Calculated properties

compound  space group  system  functional  remark  result  measured
orthorhombic As1 B2 P1  Pca21  -  r2SCAN+rVV10  -  ΔHf -0.30 eV per atom  -
tetragonal Au1 Hf9 Pd4(001) slab  P4/mmm  -  r2SCAN meta-GGA  -  vacuum work function 4.65 eV  -
orthorhombic Ag1 Cd1 O4 V1  Pnma  -  r2SCAN meta-GGA  -  volume per atom 13.4 Å3/atom  volume 13.29 Å³/atom (diffraction)
monoclinic Hf2 O10 Pb3  P21/c  -  r2SCAN meta-GGA  -  crystal density 10.01 g cm⁻³; formation energy ΔEcp relative to the most competing phases 42 meV atom⁻¹; cohesive energy Ec 5.36 eV per atom  -
tetragonal Be6 Mg2 Se1 Te7  P-4m2  -  r2SCAN+rVV10  -  crystal density 4.64 g cm⁻³; formation energy ΔEcp relative to the most competing phases 33 meV atom⁻¹; cohesive energy Ec 3.58 eV per atom  -
Sr2PbAl2O3  R32  -  r2SCANh  -  computed direct band gap 1.99 eV; computed band gap with SOC 1.66 eV; crystal density 5.06 g cm⁻³; formation energy ΔEcp relative to the most competing phases 104 meV atom⁻¹  -
trigonal Nb2 Ni1 O9 Sr3  P-3c1  -  r2SCAN+U  -  volume per atom 12.7 Å3/atom  -
Ga3AlSb4  P-43m  -  r2SCAN+rVV10  -  ΔHf -0.21 eV per atom  -
trigonal Ge11 Mo1 Se4 Te8  P3m1  -  r2SCAN+rVV10  -  net magnetic moment μ 0.17 μB per atom  -
tetragonal Li2 Pb1 S4 Zn1  I-4  -  r2SCAN+rVV10  -  crystal density 3.98 g cm⁻³; formation energy ΔEcp relative to the most competing phases 82 meV atom⁻¹; cohesive energy Ec 3.43 eV per atom  -
Cu2MgSiTe3S  Cm  -  a fit to the RPA's screening (on r2SCAN's bands)  -  screening wavenumber 1.20 Å⁻¹  -
cubic Pd12 Ti1(110) slab  Im-3  -  RPBE  on the first side of (110), C next to Pd, O to Pd and Ti  dissociative adsorption barrier of gas-phase CO2 (RPBE) 0.82 eV; DFT-RPBE transition state energy for dissociative chemisorption of CO2 0.82 eV; RPBE dissociative adsorption energy of CO2 (adjacent fragments) -0.11 eV  -
trigonal Al2 Mg1 S4  P-3m1  -  r2SCAN+rVV10  -  net magnetic moment μ 0.00 μB per atom  -
monoclinic Cu2 Ge1 Hg1 S3 Te1  Cm  -  a search for surface states (r2SCAN)  a learned potential puts a cut that couldn't be used 0.06 J/m² lower; a narrow gap among heavy atoms, without spin-orbit coupling  computed band gap of the surface at the semilocal level 0.21 eV  -
monoclinic Na1 O6 Pa1 Sr1 Zr1  P21  -  r2SCAN meta-GGA  -  self-trapping energy EST of a hole 0.49 eV; energy of the self-trapped hole level above the valence band maximum 1.49 eV  -
tetragonal Ge3 Nb5(211) slab  I4/mcm  -  r2SCAN meta-GGA  -  surface formation energy 2.09 J m⁻²  -
NiCoCrNbO6  R-3  -  r2SCAN+rVV10  -  volume per atom 10.3 Å3/atom  -
triclinic Mg2V2O7  -  -  r2SCAN meta-GGA  -  ΔHf -2.77 eV per atom  formation enthalpy -2835.9 kJ/mol, or -2.672 eV/atom (triclinic, 298 K)
BaCu9Al2  I41/amd  -  r2SCAN meta-GGA  -  surface energy γ of the lowest-energy face in its most stable termination 0.60 J m⁻²  -
Na2TiO3  Cc  (021) surface  r2SCAN meta-GGA  may be polar  surface formation energy 0.95 J m⁻²  -
monoclinic Ge4 Pd2 Th3  C2/m  -  r2SCAN meta-GGA  -  volume per atom 22.0 Å3/atom  -
tetragonal Cd1 Pt2 Ti1(213) slab  I4/mmm  -  r2SCAN meta-GGA  -  surface formation energy 1.61 J m⁻²  -
Ti5Ga3  P63/mcm  -  r2SCAN meta-GGA  -  crystal density 5.66 g cm⁻³; formation energy ΔEcp relative to the most competing phases 26 meV atom⁻¹; cohesive energy Ec 4.47 eV per atom; D(EF) 0.47 per eV per atom  -
monoclinic Bi6 N8 O32 Tc1 Th1(001) slab  Cm  -  r2SCAN+rVV10  -  surface formation energy 0.16 J m⁻²  -
GaO  P-6m2  (0001) surface  band alignment in G0W0 (on r2SCAN's bands)  -  E_vac − E_VBM at the G0W0 level 8.05 eV; G0W0 electron affinity of the most stable surface 5.46 eV  -
trigonal Ag1 K1 O4 Sc2(01-12) slab  P-3m1  -  r2SCAN+rVV10  -  ionization energy 4.34 eV  -
rhombohedral Mg2 Si2 Te1 Y2(01-18) slab  R-3m  -  r2SCAN+rVV10  -  surface formation energy 0.91 J m⁻²  -
tetragonal As2 Be2 Ca1  I4/mmm  -  r2SCAN+rVV10  -  volume per atom 17.2 Å3/atom  -
langasite-type Sr3Al3TaSi2O14  -  -  r2SCAN+U ΔSCF, scaled to measurement  -  estimated energy of the first Ce³⁺ 4f–5d absorption band 3.73 eV  -
cubic Be27 S26 Te1  F-43m  -  HSE06 hybrid DFT  -  computed bandgap 3.65 eV  -
Ba2Ir2Al  C2/c  -  r2SCAN meta-GGA  -  crystal density 9.09 g cm⁻³; formation energy ΔEcp relative to the most competing phases 152 meV atom⁻¹; cohesive energy Ec 4.80 eV per atom; D(EF) 0.42 per eV per atom  -
Cu2GeTeSe2  Imm2  -  r2SCAN meta-GGA  -  crystal density 5.79 g cm⁻³; formation energy ΔEcp relative to the most competing phases 11 meV atom⁻¹; cohesive energy Ec 3.40 eV per atom; D(EF) 0.03 per eV per atom  -